Calculated properties

Compound; Space group; Theory; Volume [Å³/atom]; experiment
lacunar spinel AlMo₄S₈; F-43m; r2SCAN; 18.0; volume = 17.65 Å³/atom (diffraction)
Gd4C2I5; C2/m; r²SCAN+rVV10; 29.0; -
monoclinic In₇V₈WO₂₈; C2; r²SCAN+U; 13.3; -
trigonal TaNbC; P3m1; r2SCAN; 14.0; -